Calculated properties

Formula, Space group, System, expt., Method, Remark, Result
tetragonal ThAsO, P4/nmm, -, -, PBE, -, density 9.28 g/cm³; energy above competing phases 201 meV/atom; cohesive energy 6.39 eV/atom; states at Fermi level 0.73 per eV per atom
tetragonal Cs3MnBr5, I4/mcm, -, -, r²SCAN+U, the magnetic order is undecided, magnetic moment 0.6 μB/atom
CsNi(CN)3, C2, -, -, r2SCAN, -, density 2.50 g/cm³; energy above competing phases 137 meV/atom; cohesive energy 5.37 eV/atom
hexagonal Cs2K2AuSb, P-6m2, -, -, HSE06, -, theoretical band gap 1.2 eV
CaHfN2, R-3m, -, -, r2SCAN, -, magnetic moment 0.0 μB/atom
monoclinic Na2NiIO6, C2/c, -, -, "PBEsol+DMFT at 600 K, paramagnetic", -, largest instantaneous local moment along one axis by DMFT 1.35 μB; paramagnet's largest lasting local moment along one axis by DMFT 1.0 μB; gap of the paramagnet by DMFT 0.3 eV
Cs2CoAlO4, C2, -, -, r²SCAN+U, -, density 4.96 g/cm³; energy above competing phases 26 meV/atom
cryolite-type Na3InF6, -, -, -, PBE, -, volume 14 Å³/atom
RbNa3SnO3, C2, -, -, r2SCAN, -, density 3.20 g/cm³; cohesive energy 3.42 eV/atom
triclinic Ba5(S3)(HF2)2F6, P1, -, -, HSE06, -, theoretical least direct gap 2.98 eV
tetragonal BaAg2F8, I422, -, -, HSE06, -, theoretical band gap 3.8 eV
K2PdPt3O6, R-3m, -, -, r²SCAN+rVV10, -, volume 17 Å³/atom
tetragonal LaMn4Al8, I4/mmm, -, -, r2SCAN, -, density 4.54 g/cm³; energy above competing phases 17 meV/atom; cohesive energy 3.85 eV/atom; states at Fermi level 0.34 per eV per atom
beta-BaB4O7, -, -, -, r2SCAN, -, volume 9 Å³/atom
FeSO4, I41/amd, -, FeSO4 (phase not stated): density = 3.65 g/cm³, r2SCAN, -, density 3.91 g/cm³; cohesive energy 4.55 eV/atom
cubic Fe2RhIr, Fm-3m, -, -, r2SCAN, -, formation energy -0.2 eV/atom
tetragonal LiAlSiS4, I-4, -, -, r²SCAN+rVV10, -, volume 20 Å³/atom
cubic NaAg2MoF6, Fm-3m, -, -, r²SCAN+U, -, theoretical least direct gap 0.61 eV
CsAgCl2, Cmcm, -, -, HSE06, -, theoretical least direct gap 4.17 eV
triclinic K2CoPdF6, P-1, transition: Curie, -, "r²SCAN linear response, Monte Carlo", -, Curie temperature by linear response 417 K
HgHfF6, R-3, -, -, r²SCAN+rVV10, -, bulk modulus 26 GPa
triclinic NaMnAsPO7, P1, -, -, r²SCAN+U, -, magnetic moment 0.0 μB/atom
monoclinic Al2SiO2N2, P2_1/m, -, -, r2SCAN, -, volume 11 Å³/atom
monoclinic B3AsO6, C2, -, -, r2SCAN, -, magnetic moment 0.0 μB/atom
hexagonal Ba5AuSb3, P6_3/mcm, -, -, r2SCAN, -, Bader charge of Au -0.92 e
triclinic CaMnCo3B4, P-1, -, -, r2SCAN, -, formation energy -0.3 eV/atom
ZnTh3P2N8, P-3, -, -, r2SCAN, -, volume 12 Å³/atom
RbAlSb2, Cm, -, -, r²SCAN+rVV10, -, magnetic moment 0.0 μB/atom
tetragonal Rb2HgGeO4, I-4, -, -, r²SCANh, -, theoretical band gap 2.8 eV
monoclinic KCuCl3, C2/m, -, KCuCl3 (P21/c): volume = 24.06 Å³/atom (diffraction), HSE06, -, volume 30 Å³/atom
orthorhombic MgCoSi, Pnma, -, -, r2SCAN, -, density 4.50 g/cm³; energy above competing phases 11 meV/atom; cohesive energy 4.01 eV/atom; states at Fermi level 0.53 per eV per atom
cubic BaNi2F6, Fm-3m, -, -, PBE, -, magnetic moment 0.0 μB/atom